At the r2SCAN level, rhombohedral Cd$_4$ZnS$_4$Se (R3m, rhombohedral) (+1.2% biaxial strain in the (0001) plane) shows a volume of 25.2 Å³ per atom.

At the r2SCAN+D4 level, MgHg2Zn3S6 (P3m1) (at 1.5 GPa) shows a volume of 21.4 Å³ per atom.

According to AM05, tetragonal BaAu$_2$Sn$_2$ (I4/mmm, tetragonal) (remark: doubtful: it relaxed to a cell whose proportions differ from the given one's by over 8%) has a volume of 26.3 Å³ per atom. Experimentally, BaAu2Sn2 (P4/nmm) has a volume of 25.76 Å³/atom (273 K, diffraction).

According to PET-MAD-S 1.6+D3(BJ) (machine-learned potential), MgCu2SiSeTe3 (Cm) has a volume of 25.7 Å³ per atom.

At the PET-OMAD-S (machine-learned potential) level, cubic tungsten dinitride (WN$_2$) (Fd$\bar{3}$m, cubic) (+2.4% biaxial strain in the (001) plane) shows a volume of 26.1 Å³ per atom. Measurements on unstrained WN2 (R-3m) find a volume of 13.18 Å³/atom (diffraction).

According to rVV10, triclinic ZnPSe$_2$S (P$\bar{1}$, triclinic) has a volume of 22.6 Å³ per atom.

According to PBEsol, tetragonal MoRu (P4/nmm, tetragonal) has a volume of 14.7 Å³ per atom.

At the AM05 level, tetragonal Ga$_5$SbAs$_4$ (I$\bar{4}$m2, tetragonal) shows a volume of 23.9 Å³ per atom.